{"formula": "TaAg2CsTe4", "sg": "Ama2", "xc": "DFT (r2SCAN)", "bulk elastic modulus [GPa]": 14}
{"formula": "Ge2As2S7(100) surface", "sg": "P21/c", "xc": "DFT (r2SCAN)", "VBM depth below vacuum [eV]": 6.8}
{"formula": "wurtzite beryllium telluride", "sg": "P63mc", "case": "temperature: 300, bands: hse06, carriers: holes, doping: 19", "xc": "AMSET (r2SCAN's bands fitted to HSE06's, with spin-orbit coupling)", "Seebeck coefficient calculated with AMSET at 300 K and a hole concentration of 10¹⁹ cm⁻³ [μV K⁻¹]": 198, "maximum p-type power factor at 300 K from AMSET [μW/(cm K²)]": 13.9, "p-type PF_max (AMSET, best axis, 300 K) [μW/(cm K²)]": 14.8, "AMSET p-type PF_best/PF_worst at 300 K and the optimal doping for the best axis": 1.0, "figure of merit zT at 300 K and optimal hole doping, using an assumed value of κl": 0.21}
{"formula": "MgAlPS", "sg": "P3m1", "case": "temperature: 300", "xc": "hybrid DFT (HSE06)", "largest principal value of the lattice thermal conductivity tensor at 300 K (HSE06, phonon BTE) [W/(m·K)]": 44.91, "κL,avg (300 K, isotopically pure, BTE, HSE06) [W/(m·K)]": 41.70, "proportion of heat-carrying phonon scattering due to 4-phonon interactions at 300 K (Peierls-Boltzmann equation, HSE06 hybrid functional) [%]": 10.8, "thermal-conductivity-weighted median phonon mean free path at 300 K from HSE06 BTE calculations [nm]": 91.0, "HSE06 lattice thermal conductivity in the a direction at 300 K from the phonon BTE [W/(m·K)]": 44.91, "lattice thermal conductivity along the b axis at 300 K from the Boltzmann transport equation with HSE06 [W/(m·K)]": 44.91}
{"formula": "ZnLaPO", "sg": "P4/nmm", "xc": "hybrid DFT (HSE06)", "ΔEf [eV atom⁻¹]": -2.0}
{"formula": "Cd9Ni20", "sg": "P321", "xc": "DFT (r2SCAN)", "remark": "the magnetic order is undecided", "magnetic moment [μB/atom]": 0.5}
{"formula": "Ac2Ti2O7", "sg": "Imma", "xc": "DFT (r2SCAN)", "bulk elastic modulus [GPa]": 176}
{"formula": "InPSe2S2", "sg": "P-4", "xc": "r2SCAN+rVV10", "bulk elastic modulus [GPa]": 25}
{"formula": "NiKO2", "sg": "C2/m", "xc": "r2SCAN+U", "magnetic moment [μB/atom]": 0.0}
{"formula": "Ag3Au3Ge10P12", "sg": "C2", "case": "(21-1) surface", "xc": "r2SCAN+rVV10", "remark": "may be polar", "surface energy σ [J m⁻²]": 1.0}
{"formula": "TaZr3LiN6", "sg": "C2", "xc": "DFT (r2SCAN)", "bulk elastic modulus [GPa]": 192}
{"formula": "AlNaKRbH2F4", "sg": "P42/mmc", "xc": "DFT (r2SCAN)", "G-modulus [GPa]": 28, "E-modulus [GPa]": 69}
{"formula": "Ta6O", "sg": "Fddd", "xc": "DFT (r2SCAN)", "ΔEf [eV atom⁻¹]": -0.6}
{"formula": "Ga7GeO12", "sg": "R-3", "xc": "DFT (r2SCAN)", "V/N [A^3/atom]": 10}
{"formula": "BeCaSi(10-12) surface", "sg": "P63/mmc", "xc": "DFT (r2SCAN)", "surface energy σ [J m⁻²]": 1.2}
{"formula": "zinc-blende magnesium telluride", "xc": "HSE06+D3", "calculated direct band gap [eV]": 3.52, "calculated Eg (with SOC) [eV]": 3.20, "calculated density [g/cm³]": 3.93, "energy above the lowest-energy combination of other phases [meV atom⁻¹]": 68, "measured": "band gap = 3.67 eV (2 K), band gap = 3.5 eV (quoted in the Experimental column of Table 1); MgTe (wurtzite, P63mc): density = 3.85 g/cm³"}